First-principles data

## In3AgK2Se6 (C2/c, monoclinic)
B3LYP results
calculated band gap: 2.19 eV

## KTA (KTiO5As)
revPBE+D3 results
electronic permittivity: 3.80

## YCd4O10B3 (Cm, monoclinic)
r2SCAN0 results
volume: 11.7 Å³/atom
observed: volume = 11.94 Å³/atom (293 K, diffraction)

## Nb2Mg4O9 (P-3c1, trigonal)
r2SCAN0 results
lattice constant a: 5.126 Å
lattice constant c: 13.922 Å
observed: a = 5.171 Å (Nb2Mn4O9 type)